Simulation summary

* ordered Zr4Al0.5In0.5 [P4/m]: DFT (r2SCAN) DOS within ~0.2 eV of EF 0.989 states/eV per atom
* In3PSb2 [P3m1]: SCAN DOS within ~0.2 eV of EF 0.046 states/eV per atom
* rock-salt ScP [Fm-3m]: DFT (PBEsol) DOS within ~0.2 eV of EF 0.132 states/eV per atom
* Zr3In [Pm-3n]: DFT (PBEsol) DOS within ~0.2 eV of EF 1.155 states/eV per atom, VRH shear modulus G 52.33 GPa, E_Hill 134.8 GPa, elastic modulus C11 200.6 GPa, elastic modulus C12 58.50 GPa, elastic modulus C44 42.58 GPa
* Mo [Im-3m]: DFT (r2SCAN) DOS within ~0.2 eV of EF 0.568 states/eV per atom, mean carrier speed at the Fermi energy 8.395 10⁵ m/s, direction-averaged ωp 8.705 eV, directionally averaged resistivity–mean free path product 6.195 10⁻¹⁶ Ω m²; vs measured: plasma energy 7.46 eV (by Drude fit to optical constants); Mo (Im-3m): product of resistivity and mean free path 7.7 10⁻¹⁶ Ω m² (film, 295 K, by Fuchs' model, Fuchs-Sondheimer fit of resistivity against thickness)
* NiAs-type PtSn [P6_3/mmc]: AM05 DOS within ~0.2 eV of EF 0.363 states/eV per atom, mean carrier speed at the Fermi energy 9.737 10⁵ m/s
* Ti3Ga5 [Pmmm]: hybrid DFT (HSE06) DOS within ~0.2 eV of EF 0.375 states/eV per atom
* LaFe2Si2 [I4/mmm]: DFT (r2SCAN) DOS within ~0.2 eV of EF 0.587 states/eV per atom